First-principles data

In3GaAs2Bi2 (P-4m2, No. 115) by DFT (PBE) (remark: doubtful) -> elastic constant C44 18.36 GPa, Poisson's ratio (Hill average) 0.337, longitudinal speed of sound in a polycrystal 3.088 km/s, transverse speed of sound in a polycrystal 1.530 km/s, elastic Debye temperature 159.2 K
NiCo2Sn2 (P3m1, No. 156) by DFT (PBEsol) -> calculated band gap 0.00 eV
InNa3O2 (Pmmm, No. 47) by r2SCAN meta-GGA -> density 3.507 g/cm³, mean distance to the nearest neighbour 2.252 Å, lattice constant a 3.367 Å, lattice constant b 4.405 Å, lattice constant c 6.887 Å, mean distance from the Na site to its 2 nearest neighbours 2.301 Å
W2CSi (P-6m2, No. 187) by r2SCAN meta-GGA -> elastic Debye temperature 520.6 K
wurtzite cadmium telluride (P6_3mc, No. 186) by DFT (PBE) -> volume 35.9 Å³ per atom [measured: CdTe (F-43m): volume 34.01 Å³/atom (diffraction)]
PtCu2 (I4/mmm, No. 139) by r2SCAN meta-GGA (remark: doubtful: it includes the strain energy of another functional's geometry) -> formation energy -0.13 eV per atom
In2GaAlS6 (P-6m2) by SevenNet-l3i5 (machine-learned potential) -> bulk modulus 75 GPa
MnFe6Ni (P4/mmm) by MACE-MPA-0 (machine-learned potential) -> shear modulus (Hill average) 73.23 GPa, Young's modulus (Hill average) 190.7 GPa, elastic constant C11 294.6 GPa, elastic constant C12 51.78 GPa, elastic constant C13 140.3 GPa, elastic constant C33 190.8 GPa
Ti5Se4 (I4/m, No. 87), biaxially strained by -1.5% in the (001) plane by DFT (PBE) -> density of states within about 0.2 eV of the Fermi level 0.709 states/eV per atom, energy relative to the unstrained cell 4.440 meV/atom, mean in-plane stress, positive in tension -2.757 GPa
pseudobrookite-type magnesium dititanate, biaxially strained by -2% in the (100) plane by DFT (PBEsol) -> volume 11.0 Å³ per atom [measured: unstrained MgTi2O5 (Cmcm): volume 11.37 Å³/atom (diffraction)]
PtPdHg2 (C2/m, No. 12) by r2SCAN meta-GGA -> density of states within about 0.2 eV of the Fermi level 0.365 states/eV per atom, mean Fermi velocity 7.612 10⁵ m/s
YLuTa2O8 (C2, No. 5) by DFT (PBEsol) -> hole mass (harmonic mean over directions) 1.809 m_e